Calculated properties

r²SCAN+U+rVV10 predicts that NH4FeCl3 in P1 has a hole mass (along a) of 2.7 m_e and a hole mass (along [01−1]) of 40 m_e.
r2SCAN gives Ho2S4Sr in Pnma a hole mass (along a) of 0.50 m_e, a hole mass (along c) of 1.4 m_e and a hole mass (along b) of 2.5 m_e.
r²SCAN+rVV10 gives H2O5Si2 in C2 a hole mass (along c) of 4.6 m_e and a hole mass (along b) of 9.3 m_e.
r2SCAN predicts that Dy2O5Se2Ti2 in I4/mmm has a hole mass (in the ab plane) of 0.47 m_e.
r2SCAN gives O6RbTaU in Imma a hole mass (along c) of 2.1 m_e, a hole mass (along b) of 2.4 m_e and a hole mass (along a) of 3.8 m_e.
r²SCAN+rVV10 predicts that C32H30N4O10 in P-1 has a hole mass (at 2° from a) of 5.7 m_e.
r2SCAN predicts that F4FrHg in C2/c has a hole mass (along b) of 4.3 m_e, a hole mass (along c) of 4.7 m_e and a hole mass (normal to the bc plane) of 10 m_e.
r2SCAN gives CsGa9Rb2 in I-4m2 a hole mass (in the ab plane) of 0.17 m_e and a hole mass (along c) of 1.0 m_e.
r²SCAN+U+rVV10 gives Cl6CrPbTl2 in P-1 a hole mass (at 24° from [11−1]) of 2.1 m_e, a hole mass (at 5° from a) of 4.5 m_e and a hole mass (at 16° from [1−1−1]) of 48 m_e.
r2SCAN gives Ag3O14P2Sb3 in P21/c a hole mass (at 6° from [10−1]) of 9.9 m_e, a hole mass (along b) of 15 m_e and a hole mass (at 28° from the normal to the bc plane) of 16 m_e.
r²SCAN+rVV10 predicts that Cl3NP2Sr6 in C2/m has a hole mass (along b) of 2.5 m_e, a hole mass (at 4° from a) of 2.8 m_e and a hole mass (at 4° from the normal to the ab plane) of 38 m_e.
r²SCAN+rVV10 predicts that C10H11NO2S in P-1 has a hole mass (at 4° from [011]) of 12 m_e, a hole mass (at 20° from a) of 20 m_e and a hole mass (at 19° from [1−11]) of 36 m_e.
r2SCAN predicts that Ge2O7Sr2Zn melilite has a hole mass (in the ab plane) of 7.3 m_e and a hole mass (along c) of 7.9 m_e.
r2SCAN gives O5Sc2Zn2 in R3m a hole mass (in the ab plane) of 2.7 m_e and a hole mass (along c) of 1.5 m_e.
r²SCAN+rVV10 gives S3Zr in P21/m a hole mass (along b) of 0.46 m_e, a hole mass (along a) of 1.8 m_e and a hole mass (normal to the ab plane) of 3.6 m_e. In the lab, S3Zr (P21/m) shows a hole mass of 0.87 m_e (along b, nano-ARPES).
r²SCAN+rVV10 gives O8P4 in C2/c a hole mass (at 2° from c) of 0.79 m_e, a hole mass (along b) of 5.6 m_e and a hole mass (at 2° from the normal to the bc plane) of 29 m_e.
r2SCAN predicts that CuS5SbSr2 in Cmc21 has a hole mass (along a) of 0.54 m_e, a hole mass (along c) of 2.9 m_e and a hole mass (along b) of 7.8 m_e.
r²SCAN+rVV10 gives AlCaGaSe4 in P4/nbm a hole mass (in the ab plane) of 0.58 m_e and a hole mass (along c) of 1.4 m_e.
r²SCAN+U predicts that FeLiNa3O6Zn in C2 has a hole mass (at 2° from a) of 9.0 m_e and a hole mass (along b) of 19 m_e.
r²SCAN+rVV10 gives NiC6N2H4Br2 in Pmc21 a hole mass (along a) of 0.39 m_e.
r2SCAN gives CaO6PuRa2 in C2/m a hole mass (along b) of 3.2 m_e and a hole mass (along a) of 4.7 m_e.
r²SCAN+rVV10 gives C3H7BaN3O3S3 in P21/c a hole mass (at 4° from the normal to the ab plane) of 2.1 m_e, a hole mass (at 4° from a) of 5.1 m_e and a hole mass (along b) of 7.2 m_e.
r²SCAN+rVV10 gives HgI4Na4 in I4/m a hole mass (in the ab plane) of 2.6 m_e and a hole mass (along c) of 3.0 m_e.
r2SCAN gives CaCuGe2O6 in C2/c a hole mass (at 10° from a) of 3.1 m_e, a hole mass (at 10° from the normal to the ab plane) of 11 m_e and a hole mass (along b) of 16 m_e.